Crystal	Symmetry	Case	Functional	Theoretical Eg (direct) [eV]	observed
Ga3P2Sb	P3m1, No. 156	(11-20) surface, 8.0 Å thick film	vdW-DF-C09	1.239	Ga3P2Sb (alloy, F-43m): band gap 1.7 eV (film, spectroscopic ellipsometry)
ZnWO4	C2/c	sheet, 1 layer	r2SCAN+rVV10	4.232	-
SnPtS4	C2/m, No. 12	free-standing 2D crystal, 3-layer	PBE0@PBE	2.578	-
Cd4SSeTe2	R3m, No. 160	(11-20) surface, 6.6 Å thick film	HSE06 hybrid DFT	2.306	-
BeZn3S3Se	P3m1, No. 156	(11-20) surface, 9.4 Å thick film	HSE03	3.435	-
ordered Ge0.75Si0.25	R3m, No. 160	(11-20) surface, H-terminated 4.0 Å slab	HSE06@PBE	2.803	-
KLaPdO3	C2/m, No. 12	(1 0 0) surface, 6.5 Å thick film	PBE0@PBE	3.037	-
BiSbSe2Te	R3m, No. 160	free-standing 2D crystal, 1-layer-thick film	HSE06@PBE	1.804	bulk BiSbSe2Te (tetradymite solid solution, R-3m): band gap 0.3 eV (77 K, scanning tunneling spectroscopy)